Benchmark for Pr3InN (Pm-3m)

Volume: calculated: PBEsol 22.83 Å³/atom; CHGNet 0.3.0 (machine-learned potential) 26.56 Å³/atom; PET-OMat-S (machine-learned potential) 26.29 Å³/atom | lab: 25.14 Å³/atom (diffraction)
Lattice constant a: calculated: PBEsol 4.851 Å | lab: 5.01 Å (cubic)